Computed values

- Pb4SSe3 [C2/m]: DFT (r2SCAN) lattice constant a 14.37 Å, lattice constant b 4.333 Å, lattice constant c 7.503 Å, density 7.923 g/cm³, mean distance to the nearest neighbour 3.038 Å, β of the conventional cell 100.0 °
- CS2 [Pbcn]: HSE06+D3 lattice constant a 6.088 Å, lattice constant b 8.014 Å, lattice constant c 7.460 Å, density 1.389 g/cm³, mean distance to the nearest neighbour 1.542 Å, shortest distance from C to its first shell of neighbours 1.542 Å; vs observed: CS2 (phase not stated): density 1.5539 g/cm³ (157.5 K)
- C14H8Se2 [P21/c]: r²SCAN+D3(BJ) lattice constant a 11.84 Å, lattice constant b 6.011 Å, lattice constant c 8.152 Å, density 2.014 g/cm³, mean distance to the nearest neighbour 1.226 Å, β of the conventional cell 108.2 °; vs observed: a = 12.037, b = 6.025, c = 8.42 Å (on the paper's own axes)
- Sr6Ca6SnSi5 [P-6], (0001)-plane biaxial strain: -0.75%: DFT (r2SCAN) lattice constant a 8.088 Å, lattice constant c 9.808 Å, density 3.064 g/cm³, mean distance to the nearest neighbour 3.172 Å, shortest distance from Sn to its first shell of neighbours 3.171 Å, longest distance from Sn to its first shell of neighbours 3.488 Å